DFT results

compound, symmetry, experiment, theory, heat of formation [eV per atom]
D024 TiPd3, P63/mmc, "formation enthalpy = -260 kJ/mol (powder, direct synthesis calorimetry)", HSE06+D3, -0.78
CaTi2O4-type MgCr2O4, -, MgCr2O4 (Fd-3m): formation enthalpy = -426.3 kcal/mol (298 K), r2SCAN0, -2.68
alpha-NaVO3, -, "formation enthalpy = -1148 kJ/mol (298 K, Barin's thermochemical tables)", BLYP, -2.50
Li2In2SiS6, "Cc, monoclinic", -, HSE06, -0.99